* LaY₂RhPd₂Al₃ [Amm2], under uniaxial strain of +1.5% in the [001] direction: DFT (r2SCAN) cell length a 4.000 Å, b-axis lattice constant 12.48 Å, unit cell dimension c 7.356 Å, ρ 6.449 g cm⁻³, nearest-neighbor distance averaged over all atoms 2.754 Å, shortest La nearest-neighbour distance 2.979 Å
* YScN₂ [C2/m], under uniaxial strain of -4.5% in the [010] direction: MACE-MPA-0 (machine-learned potential) cell volume per atom 13 Å3/atom
* ordered In₀.₅Al₀.₅Sb [R3m], biaxially strained by +2% in the (0001) plane: rev-vdW-DF2 cell volume per atom 34 Å3/atom
* CdPb₄S₃Se₂ [I4/mmm], using the MgPb₄S₃Se₂ cell parameters: hybrid DFT (HSE06) nearest-neighbor distance averaged over all atoms 2.774 Å, average Cd-site bond length (2 nearest neighbors) 2.585 Å
* WTiSi₂ [Pmn2₁], biaxially strained by -1.2% in the (010) plane: DFT (LDA) mean density of states in a window of roughly ±0.2 eV centred on E_F 0.531 states/eV per atom, strain energy E_s 4.425 meV atom⁻¹, average in-plane stress (tensile positive) -4.137 GPa
* MnFe2Pt2Co5 [P4mm]: DFT (PBEsol) ΔE_f 0.0 eV atom⁻¹
* Cu₃PSSe₃ [Cm]: PET-OMAD-S (machine-learned potential) (remark: without LO-TO splitting) highest Γ-point phonon frequency 405 cm-1
* AlB2-type hafnium diboride, under uniaxial strain of +2% in the [0001] direction: DFT (PBEsol) cell volume per atom 10 Å3/atom; vs experiment: unstrained HfB2 (P6/mmm): volume = 9.90 Å³/atom (diffraction)